[MGGAC] YNaSSe in #160, shear strain of +4.5% between the [0001] and [1-100] directions: median optical transition energy E_med = 6.982 eV
[TPSSh] Ga2O3 in #62, uniaxial [100] strain of +1.5%: calculated bandgap energy = 2.58 eV; vs experiment: unstrained Ga2O3 (C2/m): band gap = 4.9 eV (bulk)
[PBEsol] Ni3FeS4 in #215: DOS near E_F (about ±0.2 eV) = 0.581 states/eV per atom, spin polarization near E_F = 49.91 %, G_VRH = 28.38 GPa, Young's modulus (Voigt–Reuss–Hill average) = 72.64 GPa, elastic constant C11 = 106.6 GPa, elastic constant C12 = 29.12 GPa
[HSE06] HfPtO4 in I41md: E_form = -2.09 eV/atom
[CHGNet 0.3.0 (machine-learned potential)] VHf2TiO8 in #21, (100) plane strained biaxially by +2%: volume = 13.1 Å3/atom
[r²SCAN] SnSc4AsTe2 in #10, constrained to the Sc4GeAsTe2 lattice: average nearest-neighbour interatomic distance = 2.786 Å, avg. NN distance at the Sn site (6 neighbors) = 2.803 Å
[PBEsol] RuNb11 in #71, uniaxial [010] strain of +3%: volume = 17.2 Å3/atom
[HSE06] KCu4S3 in P4/mmm: calculated bandgap energy = 0.00 eV; vs experiment: band gap = 0 eV (metallic, no gap)
[HSE06] InAu2Ti in #123 (remark: without LO-TO splitting): highest phonon wavenumber at q = 0 (without LO–TO splitting) = 222 cm⁻¹
[GFN1-xTB (tight binding)] NbSi3C4 in Amm2, at 6 GPa: volume = 11.5 Å3/atom
[r²SCAN] Sc4ZnMgSe8 in #216, (001) plane strained biaxially by +0.5%: theoretical density = 4.367 g/cc, average nearest-neighbour interatomic distance = 2.569 Å, shortest Se–X distance (X in the first shell) = 2.494 Å, d_max from Se to its first coordination shell = 2.731 Å, strain perpendicular to the (001) plane = -0.608 %
[rev-vdW-DF2] CuV in #221: volume = 12.7 Å3/atom
[r2SCAN+SOC] Ta2PtAl3 in R-3m: E_form = -0.67 eV/atom
[PET-OMat-S (machine-learned potential)] Ni3PdPtFe5 in #38: volume = 12.3 Å3/atom
[PET-OMAD-S (machine-learned potential)] W5Nb4 in #139, uniaxial [110] strain of +2.4%: strain energy E_s = 5.692 meV atom⁻¹, uniaxial stress (+ tensile, − compressive) = 4.663 GPa
[PET-OMat-S (machine-learned potential)] CrVTa3N5 in #160: G_VRH = 84.57 GPa, Young's modulus (Voigt–Reuss–Hill average) = 229.1 GPa, elastic constant C11 = 382.8 GPa, elastic constant C12 = 211.9 GPa, elastic constant C13 = 211.1 GPa, elastic constant C33 = 337.3 GPa
[r²SCAN] AlAgY in #62: E_form = -0.47 eV/atom
[PBEsol] AlKSe2 in #15: calculated bandgap energy = 2.65 eV
[GW (G₀W₀@HSE06)] Zn2Be4Se5Te in #156: calculated minimum direct band gap = 3.469 eV
[PBEsol+SOC] NiCsO2 in #63, (010)-layered antiferromagnetic order: net magnetic moment μ = 0.00 Bohr magnetons per atom
[HSE06] Sc4AgCu2Zn in R-3m: volume = 18.5 Å3/atom
[r2SCAN+D3(BJ)] C8H12Cl4N4O2V2 in #2: d_max from Cl to its first coordination shell = 2.396 Å
[PET-OMat-S (machine-learned potential)] InTi3Bi5 in P6/mmm: E_form = -0.10 eV/atom
[SevenNet-l3i5 (machine-learned potential)] Cr8Co in I4/mmm, -2.4% uniaxial strain along [100]: volume = 11.5 Å3/atom